Relaxed structures from a DFT study of interstitial B in Sc2O3 (Ia-3)

They can include metastable forms and reference structures, such as a clean host or a free molecule. Learned potentials proposed many of the starting structures, and made any amorphous part.

A periodic cell (BO48Sc32, charge +3), relaxed in r2SCAN with forces of up to 0.23 eV/Å left:
81
Lattice="0 0 -9.8336 0 9.8336 0 9.8336 0 0" pbc="T T T"
Sc 7.332 2.087 -9.822
Sc 2.506 2.823 -9.814
Sc 9.819 4.951 -9.806
Sc 7.364 7.046 -9.824
Sc 0.003 9.792 -9.809
O 3.542 1.295 -8.91
O 6.314 3.625 -8.918
O 1.41 6.236 -8.946
O 8.441 8.549 -8.886
O 5.853 6.31 -8.566
O 3.991 8.436 -8.562
O 8.904 1.399 -8.546
O 3.659 4 -8.468
O 6.22 0.926 -8.447
O 1.005 3.583 -8.396
O 8.553 5.87 -8.426
O 1.298 8.892 -8.438
Sc 4.941 2.457 -7.771
Sc 9.831 7.394 -7.762
Sc 2.199 5.066 -7.535
Sc 7.012 4.926 -7.404
Sc 2.827 9.821 -7.403
Sc 7.714 9.822 -7.385
Sc 9.787 2.419 -7.068
Sc 4.934 7.376 -7.043
O 1.339 0.978 -6.306
O 8.523 3.985 -6.309
O 3.644 5.857 -6.309
O 0.983 6.273 -6.265
O 6.226 8.887 -6.312
O 4.069 1.356 -6.243
O 5.83 3.526 -6.229
O 8.918 8.395 -6.209
O 6.33 6.208 -5.868
O 3.532 8.54 -5.869
O 8.464 1.274 -5.847
O 1.036 3.395 -5.267
Sc 2.694 2.036 -4.971
Sc 7.27 2.774 -5.005
Sc 9.701 5.183 -5.022
Sc 0.001 9.732 -5.001
Sc 4.944 4.946 -4.918
Sc 2.493 7.035 -4.91
Sc 7.344 7.735 -4.91
Sc 4.949 9.78 -4.925
B 0.339 2.776 -4.261
O 6.298 1.275 -3.992
O 3.561 3.622 -4.03
O 1.417 8.612 -3.964
O 8.378 6.207 -3.925
O 0.828 1.62 -3.674
O 9.075 3.385 -3.675
O 1.243 5.887 -3.562
O 3.968 6.301 -3.63
O 5.862 8.43 -3.628
O 3.603 0.934 -3.543
O 6.293 3.951 -3.546
O 8.565 8.911 -3.546
Sc 4.948 2.465 -2.806
Sc 0.003 7.406 -2.773
Sc 2.785 4.92 -2.47
Sc 7.034 9.829 -2.461
Sc 7.687 4.958 -2.394
Sc 2.157 9.8 -2.406
Sc 4.92 7.371 -2.117
Sc 9.809 2.434 -1.829
O 6.216 5.858 -1.411
O 3.635 8.905 -1.413
O 8.537 0.913 -1.345
O 5.855 1.391 -1.299
O 3.97 3.53 -1.32
O 1.284 3.982 -1.323
O 8.902 6.318 -1.264
O 0.957 8.448 -1.283
O 3.526 6.206 -0.962
O 6.31 8.541 -0.951
O 1.406 1.28 -0.929
O 8.426 3.639 -0.925
Sc 4.929 4.92 -0.031
Sc 2.494 7.741 -0.02
Sc 4.936 9.827 -0.004
